[PET-OMat-S (machine-learned potential)] trigonal MgCu2Zn3Si2 (magnesium copper zinc silicide) (space group No. 156): formation energy from the elements = 0.05 eV/atom
[DFT-LDA] rhombohedral Zr5Si4 (zirconium silicide) (space group No. 166): D(E) averaged from about 0.2 eV below to about 0.2 eV above E_F = 0.359 states/eV per atom
[DFT (r2SCAN)] rhombohedral Pb3Hg2Te5 (lead mercury telluride) (space group No. 166): density = 8.570 g/cm³, nearest-neighbor distance averaged over all atoms = 3.156 Å, lattice parameter a = 4.517 Å, cell parameter along the c axis = 54.64 Å, mean bond length between the Hg site and its 6 nearest neighbours = 3.102 Å
[PET-OMAD-S (machine-learned potential)] hexagonal intermetallic BaRh3Pb2 (space group No. 191) (remark: without LO-TO splitting): highest phonon wavenumber at q = 0 (without LO–TO splitting) = 207 1/cm
[MACE-MPA-0 (machine-learned potential)] monoclinic CsK2Cu3C6 (cesium potassium copper carbide) (space group No. 12): Voigt–Reuss–Hill shear modulus = 15.94 GPa, isotropic Young's modulus in the Voigt–Reuss–Hill (VRH) scheme = 41.72 GPa, ν_H = 0.309, v_L (polycrystal) = 4.626 km/s, polycrystalline transverse sound velocity = 2.433 km/s, Debye temperature Θ_D from the average sound velocity = 279.5 K
[PET-OMAD-S (machine-learned potential)] SrNiSO6 (space group P312), -0.5% biaxial strain in the (0001) plane: V/N = 11.3 Å3/atom
[DFT-LDA] tetragonal CClN (space group No. 107): formation energy from the elements = 0.31 eV/atom
[DFT (PBEsol)] cubic Mg6SnO8 (magnesium tin oxide) (space group No. 225), biaxially strained by +1.5% in the (001) plane: E(ε) − E(0) = 3.194 meV per atom, avg. in-plane stress (+ = tension) = 3.434 GPa
[DFT (r2SCAN)] cubic intermetallic Re3Ir (space group No. 221), biaxially strained by -2% in the (001) plane: V/N = 14.3 Å3/atom
[DFT (r2SCAN)] tetragonal UAsTe (space group No. 139): V/N = 25.7 Å3/atom [experimental value: volume 24.74 Å³/atom (diffraction)]
[rev-vdW-DF2] AuCuZn4 (space group C2/m): D(E) averaged from about 0.2 eV below to about 0.2 eV above E_F = 0.207 states/eV per atom
[DFT (PBEsol)] monoclinic intermetallic Ta7Nb (space group No. 12): V/N = 17.6 Å3/atom
[DFT (r2SCAN)] trigonal Mg4Nb2O9 (magnesium niobium oxide) (space group No. 150), ordered P321 structure with 50% unlike-atom pairs: V/N = 11.1 Å3/atom [experimental value: Mg4Nb2O9 (P-3c1): volume 10.79 Å³/atom (diffraction)]
[DFT (PBEsol)] Cs2NiBrCl5 (space group I4mm), +2.4% biaxial strain in the (001) plane (remark: doubtful): hole effective mass m_h* harmonically averaged over directions = 1.550 m₀
[hybrid DFT (HSE06)] orthorhombic BaSiOSe2 (space group No. 19): calculated lowest direct bandgap = 4.158 eV, Voigt–Reuss–Hill shear modulus = 15.67 GPa, isotropic Young's modulus in the Voigt–Reuss–Hill (VRH) scheme = 37.22 GPa, ν_H = 0.188, v_L (polycrystal) = 3.054 km/s, polycrystalline transverse sound velocity = 1.894 km/s
[PET-MAD-S 1.6 (machine-learned potential)] Ca3Ga4Si2 (space group C2/m): lowest ω_opt(Γ) (< 0 if imaginary) = 58.33 1/cm
[DFT (PBEsol)] cubic Cd3SbBr3 (space group No. 221), biaxially strained by -2.4% in the (111) plane: D(E) averaged from about 0.2 eV below to about 0.2 eV above E_F = 0.171 states/eV per atom, E(ε) − E(0) = 6.319 meV per atom, avg. in-plane stress (+ = tension) = -1.464 GPa
[DFT (PBEsol)] orthorhombic RbTe (rubidium telluride) (space group No. 55), [100] axis strained uniaxially by +1.6% (remark: doubtful): conduction-band effective mass = 0.76 m₀
[PET-MAD-S 1.6 (machine-learned potential)] orthorhombic Li2MgI4 (lithium magnesium iodide) (space group No. 74): formation energy from the elements = -1.40 eV/atom
[DFT-LDA] CdC2N2S2 (space group C2/c): calculated E_gap = 2.46 eV
[r²SCAN+D3(BJ)] monoclinic C8H19AlCl2N2 (space group No. 4) (remark: doubtful: the cell isn't fully relaxed): hole effective mass m_h* harmonically averaged over directions = 6.167 m₀
[DFT (PBEsol)] GaAlP2 (space group P3m1) (remark: without LO-TO splitting): highest phonon wavenumber at q = 0 (without LO–TO splitting) = 459 1/cm
[r²SCAN+D3(BJ)] trigonal Ta2SiSeTe (space group No. 156), +2% [1-100] uniaxial strain, lateral dimensions fixed: nearest-neighbor distance averaged over all atoms = 2.599 Å, shortest Te–X distance (X in the first shell) = 2.833 Å, largest Te–ligand distance in the first coordination shell = 2.845 Å
[r²SCAN0] rhombohedral CrNiF6 (chromium nickel fluoride) (space group No. 148), biaxially strained by -3% in the (0001) plane: V/N = 11.1 Å3/atom
[DFT (PBEsol)] orthorhombic La2YBiSb (lanthanum yttrium bismuth antimonide) (space group No. 26): V/N = 31.1 Å3/atom
[DFT-LDA] tetragonal intermetallic Cu5Pd (space group No. 123): V/N = 11.6 Å3/atom
[GAM] MgCd2ZnTe4 (space group P-42m): second-order elastic constant C13 = 24.37 GPa, second-order elastic constant C33 = 42.70 GPa, second-order elastic constant C44 = 19.27 GPa, ν_H = 0.297, v_L (polycrystal) = 3.235 km/s, polycrystalline transverse sound velocity = 1.738 km/s
[DFT-LDA] trigonal InAlB2N4 (space group No. 156): second-order elastic constant C13 = 118.0 GPa, second-order elastic constant C33 = 662.5 GPa, second-order elastic constant C44 = 75.93 GPa, ν_H = 0.325, empirically estimated Vickers hardness = 13.89 GPa, v_L (polycrystal) = 8.357 km/s
[PET-OMat-S (machine-learned potential)] UCoGa5 (space group P4/mmm): lowest ω_opt(Γ) (< 0 if imaginary) = 97.83 1/cm
[DFT (r2SCAN)] tetragonal ScAgSi2 (scandium silver silicide) (space group No. 129): D(E) averaged from about 0.2 eV below to about 0.2 eV above E_F = 0.431 states/eV per atom
[PET-MAD-S 1.6 (machine-learned potential)] tetragonal intermetallic PbPd6Bi (space group No. 123): formation energy from the elements = -0.29 eV/atom
[DFT (r2SCAN)] orthorhombic Ga3AlO6 (gallium aluminum oxide) (space group No. 36): formation energy from the elements = -2.32 eV/atom